DFT results

formula	symmetry	case	measured	method	remark	highest zone-center phonon frequency [cm⁻¹]
orthorhombic Al2S2Se	Imm2	-	-	r²SCAN	without LO-TO splitting	446
rhombohedral ordered Cd0.2Hg0.8S0.4Se0.6	R3m	-	-	PBEsol	without LO-TO splitting	256
CdHgZn2Te4	I-4	-	-	LDA	without LO-TO splitting	193
zinc-blende InP	F-43m	+1.6% uniaxial strain along [110]	unstrained InP (zinc blende, F-43m): highest zone-centre phonon = 302 cm⁻¹ (confocal micro-Raman)	r²SCAN	without LO-TO splitting	296
tetragonal Cs2TlVSe4	I-42m	[110] axis strained uniaxially by -1.5%	-	MACE-MPA-0+D3(BJ) (machine-learned potential)	without LO-TO splitting	362
tetragonal RuAgZn2	P4/mmm	-	-	r²SCAN	without LO-TO splitting	233
orthorhombic TaNb2	Cmmm	-	-	PET-MAD-S 1.6 (machine-learned potential)	without LO-TO splitting	183
CsClF6	R-3m	+2% uniaxial strain along [11-20], other dimensions held	-	PBEsol	without LO-TO splitting	603
tetragonal ScV2Al4	I4/mmm	-	-	SevenNet-0 (machine-learned potential)	without LO-TO splitting	330
monoclinic CaSnI4	C2/m	-	-	LDA	without LO-TO splitting	205
orthorhombic Ti4N3	Cmmm	-	-	GFN1-xTB (tight binding)	without LO-TO splitting	402
chalcopyrite magnesium silicon nitride	-	-	MgSiN2 (wurtzite-derived orthorhombic, Pna21): highest zone-centre phonon = 1026 cm⁻¹ (powder, Raman)	HISS	without LO-TO splitting	932